PET-OMat-S (machine-learned potential) predicts that Hg2SnPbP4 in I-4 (remark: without LO-TO splitting) has an ω<sub>max</sub>(Γ) of 310 1/cm.
DFT (PBEsol) gives Cd<sub>4</sub>Pb<sub>2</sub>Se<sub>5</sub>Te in P3m1 (at 0.5 GPa) (remark: without LO-TO splitting) an ω<sub>max</sub>(Γ) of 191 1/cm.
DFT (PBEsol) predicts that Sr<sub>3</sub>Ca<sub>3</sub>SnS<sub>8</sub> in R-3m (remark: without LO-TO splitting) has an ω<sub>max</sub>(Γ) of 268 1/cm.
Stillinger-Weber (force field) gives Cd<sub>4</sub>SSe<sub>3</sub> in R3m (+2% biaxial strain in the (0001) plane, other dimensions held) (remark: without LO-TO splitting) an ω<sub>max</sub>(Γ) of 346 1/cm.
DFT (PBEsol) gives Sr2CdO2Br2 in C2/m (remark: without LO-TO splitting) an ω<sub>max</sub>(Γ) of 565 1/cm.
PET-MAD-S 1.6 (machine-learned potential) gives Ag<sub>2</sub>ScInBr<sub>6</sub> in R3 (remark: without LO-TO splitting) an ω<sub>max</sub>(Γ) of 226 1/cm.
MACE-MPA-0 (machine-learned potential) gives ZrCo<sub>2</sub>As<sub>2</sub> in I4/mmm (remark: without LO-TO splitting) an ω<sub>max</sub>(Γ) of 286 1/cm.
HSE06 hybrid DFT gives ZrAu5Sb in P4/mmm (remark: without LO-TO splitting) an ω<sub>max</sub>(Γ) of 175 1/cm.
r2SCAN meta-GGA predicts that In2B4As3Bi3 in P3m1 (on the lattice of In2B4As3Sb3) (remark: without LO-TO splitting) has an ω<sub>max</sub>(Γ) of 666 1/cm.
rVV10 gives V<sub>3</sub>S<sub>2</sub> in I4/mmm (remark: without LO-TO splitting) an ω<sub>max</sub>(Γ) of 392 1/cm.
PET-MAD-S 1.6 (machine-learned potential) predicts that GaAl<sub>3</sub>BAs<sub>5</sub> in R3m (+0.75% biaxial strain in the (0001) plane) (remark: without LO-TO splitting) has an ω<sub>max</sub>(Γ) of 616 1/cm.
rVV10 gives Ge2Bi2S5 in P-3m1 (remark: without LO-TO splitting) an ω<sub>max</sub>(Γ) of 261 1/cm.
r2SCAN meta-GGA predicts that Ti<sub>6</sub>Mn<sub>4</sub>CoPd in I4/mmm (remark: without LO-TO splitting) has an ω<sub>max</sub>(Γ) of 349 1/cm.
MACE-MPA-0 (machine-learned potential) gives Cd<sub>3</sub>Mg<sub>3</sub>Se<sub>5</sub>Te in P3m1 (remark: without LO-TO splitting) an ω<sub>max</sub>(Γ) of 292 1/cm.
In the lab, unstrained KN3 (I4/mcm) shows a highest zone-centre phonon of 2002 cm⁻¹ (infrared). r2SCAN meta-GGA gives tetragonal potassium azide in I4/mcm (-2% uniaxial strain along [100]) (remark: without LO-TO splitting) an ω<sub>max</sub>(Γ) of 2112 1/cm.
DFT (PBEsol) gives AlNi<sub>2</sub>Cu<sub>3</sub> in P6/mmm (remark: without LO-TO splitting) an ω<sub>max</sub>(Γ) of 416 1/cm.